First-principles data

zincblende SiGe, point defect As_{Ge}, x_As = 3.7% by PBE => lattice parameter a 5.617 Å, average distance from the impurity site to the 4 nearest atoms 2.474 Å, volume change per atom 0.207 %
Tl3AsSe2S in No. 8 by r2SCAN => enthalpy of formation -0.39 eV/atom
In2SeS in No. 160 by PET-OMAD-S+D3(BJ) (machine-learned potential) => c44 14.40 GPa, ν (Hill average) 0.275
CrVAs2 in No. 26 by PBEsol => enthalpy of formation -0.38 eV/atom
PbCdPt in No. 129 by PBE (remark: without LO-TO splitting) => ω_max(Γ) 126 cm⁻¹
WMoSTe3 in P3m1, P substituting for S, 1 in 4 by rev-vdW-DF2 => lattice parameter a 3.450 Å, lattice parameter c 13.50 Å, average distance from the impurity site to the 3 nearest atoms 2.445 Å, volume change per atom -0.416 %
NaNbO3 in R3c, (11-20) surface, 5.5 Å film by PBE => calculated band gap 3.30 eV [experimental value: bulk NaNbO3 (orthorhombic perovskite, Pbcm): band gap 3.45 eV]
ZrTiN2 (110) in No. 123, 8.8-Å-thick slab by r2SCAN+SOC (remark: doubtful) => vacuum work function 2.13 eV
TaNbRu2 in P4/mmm, (110) surface, 4.3 Å film by PBEsol => average DOS within approximately ±0.2 eV of the Fermi level 0.980 states/eV per atom
GeP (germanium phosphide), 2D sheet by r2SCAN => conduction band minimum below the vacuum level 3.96 eV
Os2P2NCl (010) in No. 7, 11.2-Å-thick slab by SevenNet-l3i5+D3(BJ) (machine-learned potential) => surface formation energy 0.35 J/m^2
Fe2BiLaO6 in No. 146, point defect Co_{Fe} (site 1 of 2), 1 of 6 replaced by HSE06 => calculated largest spacing between adjacent energy levels near the Fermi level 2.207 eV, calculated HOMO-LUMO gap 2.207 eV, M_tot per cell 1 Bohr magnetons, largest atomic spin magnetic moment 4.129 Bohr magnetons [experimental value: undoped Fe2BiLaO6 (orthorhombic perovskite, Pnma): band gap 2.17 eV (ceramic, UV-Vis-NIR diffuse reflectance)]
NbS2Br2 in No. 2, 2D sheet, 2-layer slab by HSE06@PBE => conduction band minimum below the vacuum level 3.42 eV
PtZrS2Se2 in No. 6 by LDA => calculated minimum direct band gap 0.589 eV
NiCoFe (100) in No. 107, 4.9-Å-thick slab by BLYP => magnetic moment 1.68 μ_B/atom
hcp strontium (10-10), 3.6-Å-thick slab by optB86b-vdW => average DOS within approximately ±0.2 eV of the Fermi level 1.562 states/eV per atom
MoB2 (molybdenum diboride) in No. 194 by PBEsol => volume per atom 9.4 Å^3/atom [experimental value: MoB2 (P6/mmm): volume 8.14 Å³/atom (diffraction)]
Hg3CdSe4 in No. 111, point defect v_{Cd}⁰, (001) biaxial strain ε = -0.5%, 32-atom cell, relative to the pure elements by AM05 (remark: doubtful: it includes the strain energy of another functional's geometry) => energy of formation 2.59 eV
BiMgK (100) in No. 129, 12.2-Å-thick slab by PBEsol => VBM depth below vacuum 3.59 eV
Sn2VSSe5 in No. 8, 2D sheet, 1-layer-thick film by LDA => average DOS within approximately ±0.2 eV of the Fermi level 0.303 states/eV per atom
SnPbSTe in No. 160 by PET-OMat-S (machine-learned potential) => Hill-averaged shear modulus G_H 12.50 GPa, Young's modulus (Voigt–Reuss–Hill average) 33.41 GPa, c11 62.29 GPa, c12 29.32 GPa, c13 25.61 GPa, c33 35.79 GPa
Sc2YInAl2N6 in P1, C substituting for N (site 2 of 6), 5.56% C by HSE03 => calculated largest spacing between adjacent energy levels near the Fermi level 1.705 eV, calculated HOMO-LUMO gap 1.335 eV, M_tot per cell 1 Bohr magnetons, largest atomic spin magnetic moment 0.411 Bohr magnetons
SiGe5P6, 2D sheet by PBEsol (remark: doubtful: the result may have an error that comes from the set-up or the analysis) => conduction band minimum below the vacuum level 4.15 eV
NbZrCN in No. 160, point defect N_{C}⁰, 28-atom supercell, referenced to the pure elements by PBEsol => energy of formation -1.56 eV